{"formula": "MgAcGeBr", "sg": "R-3m", "case": "at 1.5 GPa", "xc": "HSE06+D3(BJ)", "remark": "without LO-TO splitting", "highest phonon wavenumber at q = 0 (without LO–TO splitting) [1/cm]": 297}
{"formula": "AlCuSiO₄", "sg": "Imma", "xc": "PBEsol", "remark": "without LO-TO splitting", "highest phonon wavenumber at q = 0 (without LO–TO splitting) [1/cm]": 856}
{"formula": "SnIn₂ZnN₄", "sg": "I4̄", "xc": "r²SCAN", "remark": "without LO-TO splitting", "highest phonon wavenumber at q = 0 (without LO–TO splitting) [1/cm]": 623}
{"formula": "V2Mn", "sg": "I4/mmm", "case": "-0.5% biaxial strain in the (110) plane", "xc": "r²SCAN", "remark": "without LO-TO splitting", "highest phonon wavenumber at q = 0 (without LO–TO splitting) [1/cm]": 373}
{"formula": "GeSeS", "sg": "P2/m", "xc": "r2SCAN+D3(BJ)", "remark": "without LO-TO splitting", "highest phonon wavenumber at q = 0 (without LO–TO splitting) [1/cm]": 360}
{"formula": "Al₂Pt₂LaZn", "sg": "P3̄m1", "case": "lattice parameters set to MgLaPt₂Al₂ values", "xc": "SevenNet-l3i5 (machine-learned potential)", "remark": "without LO-TO splitting", "highest phonon wavenumber at q = 0 (without LO–TO splitting) [1/cm]": 252}
{"formula": "Zn₅CdMgO₇", "sg": "R3m", "xc": "PBEsol", "remark": "without LO-TO splitting", "highest phonon wavenumber at q = 0 (without LO–TO splitting) [1/cm]": 624}
{"formula": "stannite-type ZnCu₂GeTe₄", "case": "+1.5% [100] uniaxial strain, lateral dimensions fixed", "xc": "PET-MAD-S 1.6 (machine-learned potential)", "remark": "without LO-TO splitting", "highest phonon wavenumber at q = 0 (without LO–TO splitting) [1/cm]": 215}
{"formula": "CaO₂", "sg": "Cmcm", "case": "(001) biaxial strain, ε = +3%", "xc": "r²SCAN", "remark": "without LO-TO splitting", "highest phonon wavenumber at q = 0 (without LO–TO splitting) [1/cm]": 866}
{"formula": "In₂Cu₃Au", "sg": "Amm2", "xc": "PBEsol", "remark": "without LO-TO splitting", "highest phonon wavenumber at q = 0 (without LO–TO splitting) [1/cm]": 198}
{"formula": "Au₂KPSe₄", "sg": "I222", "xc": "BEEF-vdW", "remark": "without LO-TO splitting", "highest phonon wavenumber at q = 0 (without LO–TO splitting) [1/cm]": 394}
{"formula": "Al₃PAsSb", "sg": "Imm2", "xc": "PBEsol", "remark": "without LO-TO splitting", "highest phonon wavenumber at q = 0 (without LO–TO splitting) [1/cm]": 401}
{"formula": "Lu₂C₃N₆", "sg": "C2/m", "xc": "PBEsol", "remark": "without LO-TO splitting", "highest phonon wavenumber at q = 0 (without LO–TO splitting) [1/cm]": 2089, "measured": "Lu2C3N6 (R-3c): highest zone-centre phonon = 2080 cm⁻¹ (infrared)"}
{"formula": "ZrMgP₂", "sg": "R3̄m", "xc": "LDA", "remark": "without LO-TO splitting", "highest phonon wavenumber at q = 0 (without LO–TO splitting) [1/cm]": 334}
{"formula": "HfLuN", "sg": "P6̄m2", "case": "lattice parameters set to ScHfN values", "xc": "PBEsol", "remark": "without LO-TO splitting", "highest phonon wavenumber at q = 0 (without LO–TO splitting) [1/cm]": 597}
{"formula": "PtIrCa₂N₂", "sg": "Pmmm", "xc": "SevenNet-l3i5 (machine-learned potential)", "remark": "without LO-TO splitting", "highest phonon wavenumber at q = 0 (without LO–TO splitting) [1/cm]": 827}
{"formula": "Pt₈MoCr", "sg": "P4/m", "xc": "r²SCAN", "remark": "without LO-TO splitting", "highest phonon wavenumber at q = 0 (without LO–TO splitting) [1/cm]": 206}
{"formula": "VW3", "sg": "Immm", "xc": "PBEsol", "remark": "without LO-TO splitting", "highest phonon wavenumber at q = 0 (without LO–TO splitting) [1/cm]": 299}
{"formula": "Zr3MoPt2", "sg": "P4/mmm", "xc": "PET-OMat-S (machine-learned potential)", "remark": "without LO-TO splitting", "highest phonon wavenumber at q = 0 (without LO–TO splitting) [1/cm]": 213}
{"formula": "In₅AsSb₄", "sg": "I4̄m2", "xc": "PBEsol", "remark": "without LO-TO splitting", "highest phonon wavenumber at q = 0 (without LO–TO splitting) [1/cm]": 195}
{"formula": "CrB-type YSi", "sg": "Cmcm", "case": "-1.6% uniaxial strain along [100]", "xc": "PET-OMat-S (machine-learned potential)", "remark": "without LO-TO splitting", "highest phonon wavenumber at q = 0 (without LO–TO splitting) [1/cm]": 329}
{"formula": "Mg₅CaAs₄", "sg": "P3̄m1", "case": "(101̄0) biaxial strain, ε = -3%", "xc": "MACE-MPA-0 (machine-learned potential)", "remark": "without LO-TO splitting", "highest phonon wavenumber at q = 0 (without LO–TO splitting) [1/cm]": 274}
{"formula": "NiPt₂Co", "sg": "P2/m", "case": "(001) biaxial strain, ε = +2.4%", "xc": "r²SCAN", "remark": "without LO-TO splitting", "highest phonon wavenumber at q = 0 (without LO–TO splitting) [1/cm]": 233}
{"formula": "SiO₂", "sg": "Pna2₁", "xc": "r²SCAN", "remark": "without LO-TO splitting", "highest phonon wavenumber at q = 0 (without LO–TO splitting) [1/cm]": 1207, "measured": "SiO2 (P42/mnm): highest zone-centre phonon = 966.2 cm⁻¹ (Raman)"}